Computed values

crystal  space group  functional  result  measured
RbCaZnF6  Imma, #74  DFT-r2SCAN  net magnetization 0.00 μB/atom  -
AuInSe2  P42/m, #84  r²SCAN+rVV10 shifted to the HSE06 gap  long-wavelength refractive index 2.47; ion-clamped dielectric constant 6.10; index of refraction n for 589 nm light 2.64; long-wavelength birefringence 0.013; optical birefringence at 589 nm 0.033; Abbe number (ν_d) 11  -
KMgTiCl6  C2/c  DFT-HSE06  calculated smallest direct gap 2.77 eV  -
YbH2  Fm-3m  DFT-r2SCAN  shear modulus μ 46.7 GPa; tensile modulus 110 GPa; Poisson's coefficient ν 0.18; ρ_calc 8.19 g/cm³; modulus of hydrostatic compression 57.3 GPa; universal elastic anisotropy index 0.06  YbH2 (Pnma): bulk modulus 40.2 GPa (powder, compression in methanol-ethanol); YbH2 (orthorhombic, Pnma): density 8.09 g/cm³
V5Mn3  P4/mmm  DFT-r2SCAN  V 3d PDOS at E_F (states/eV/V atom) 0.50; Mn 3d PDOS at E_F (states/eV/Mn atom) 0.29  -
Fe7Ni  Im-3m, #229  DFT-r2SCAN  unscreened free-electron (Drude) plasma energy 5.92 eV; lowest plasmon frequency 7.11 eV; localized surface plasmon resonance quality factor −ε_1/ε_2 at 633 nm 0.19; opaque-surface solar absorptance α_sol 37 %; luminous transmittance of a 10 nm thick film 24 %; absorptive part ε_2 of the interband dielectric function averaged from 800 to 2500 nm 31  -
Sr3Zn2P4  C2/m, #12  DFT-r2SCAN  elastic constant C44 43.2 GPa; elastic constant C55 38.1 GPa; elastic constant C66 32.2 GPa; elastic constant C15 2.3 GPa; elastic constant C25 -1.1 GPa; elastic constant C35 7.9 GPa  -
PrFe2Si2  I4/mmm, #139  DFT-r2SCAN  ρλ along the worst axis 23.7 ×10⁻¹⁶ Ω m²; transport spin polarization P_t 79 %  -
InZrF5  C2/c  DFT-r2SCAN  m_e* along c 1.4 m0  -
Cs2HgSn3S8  P212121, #19  r²SCAN+rVV10  formation energy -0.75 eV/atom  -
Mn2PdAu5  Pbam, #55  DFT-r2SCAN  ⟨q_Bader⟩(Mn) 1.07 e; ⟨q_Bader⟩(Pd) -0.19 e; ⟨q_Bader⟩(Au) -0.39 e  -
Zr3Pd2Pt  P21/m, #11  DFT-r2SCAN  interband contribution to ε_2 at 3 eV 12; interband contribution to ε_2 at 5 eV 10  -
NbO(AsO4)  P4/n, #85  DFT-HSE06  calculated E_gap 4.84 eV  -
PdAu2Sn3  R-3c, #167  DFT-r2SCAN  avg. Bader vol. (Pd) 20.2 Å^3; avg. Bader vol. (Au) 23.3 Å^3; avg. Bader vol. (Sn) 21.4 Å^3  -
ordered Sr0.5Ca0.5Al  Cmcm, #63  DFT-r2SCAN  width of the energy range where the principal components of Re ε differ in sign 0.15 eV; absorptive part ε_2 of the interband dielectric function averaged from 800 to 2500 nm 21  -
Ti3Zn2Ga  P4/mmm, #123  DFT-r2SCAN  net magnetization 0.00 μB/atom  -